[DFT (r2SCAN)] TiSiC₂ (R3m, rhombohedral): incompressibility = 191 GPa
[PET-OMAD-S (machine-learned potential)] MoV₄Ta (F4̄3m, cubic): mean atomic volume = 14.2 Å³ per atom
[LAK] Pb2PNbO6 (Pmm2) (remark: doubtful: it includes the strain energy of another functional's geometry): formation energy from the elements = -1.88 eV/atom
[DFT (LDA)] hcp rhenium, uniaxial strain ∥ [11̄00]: +1.6%, transverse dimensions constant: density of states within about 0.2 eV of the Fermi energy = 0.850 states/eV per atom
[rev-vdW-DF2] GeTe, sheet: ionization energy = 4.44 eV
[GW (G0W0 from PBE)] C3Si (P-4m2): computed minimum direct band gap = 2.712 eV
[DFT (PBE)] TiZrSrBaO₆ (Pmmm, orthorhombic): directionally averaged hole effective mass (harmonic mean) = 1.237 m_e
[PBE+D3] AlGa₃O₆ (Cm, monoclinic): average electron effective mass = 0.26 m_e
[SevenNet-0+D3(BJ) (machine-learned potential)] inverse spinel MgGa2O4 (Imma): mean atomic volume = 10.3 Å³ per atom
[PBE+D3(BJ)] LuYCl₆ (C2, monoclinic), uniaxially strained by +0.5% along [100]: computed energy gap = 4.63 eV
[optB88-vdW] MoWS₄, sheet: average electron effective mass = 0.41 m_e
[PBE+D3(BJ)] NaRbO₈Br₂ (R3m, rhombohedral) (remark: doubtful): formation energy from the elements = -0.36 eV/atom
[PET-OMAD-S (machine-learned potential)] Pt6AgZn (P4/mmm): Hill shear modulus = 66.09 GPa, E_Hill = 180.4 GPa, C11 = 274.2 GPa, C12 = 198.3 GPa, C13 = 195.2 GPa, C33 = 280.7 GPa
[DFT (PBE)] 4H-strontium manganese trioxide (P6₃/mmc, hexagonal) (remark: not the ground state): a-axis lattice constant = 5.505 angstrom, unit-cell edge length c = 9.187 angstrom, density = 5.250 g/cm3, average nearest-neighbor distance = 2.076 angstrom, shortest O–neighbor distance in the first coordination shell = 1.900 angstrom, longest O bond length in the first coordination shell = 1.917 angstrom; vs measured: a = 5.451, c = 9.085 Å (4-layer polytype, powder X-ray diffraction)
[Stillinger-Weber (force field)] Hg2Zn3S4Se (Imm2): mean atomic volume = 22.4 Å³ per atom
[DFT (PBEsol)] Hf₃SrBa₂O₉ (P4/mmm, tetragonal): density = 8.156 g/cm3, average nearest-neighbor distance = 2.231 angstrom, a-axis lattice constant = 4.135 angstrom, unit-cell edge length c = 12.40 angstrom, ⟨d⟩ from the Hf site to its 6 NNs = 2.068 angstrom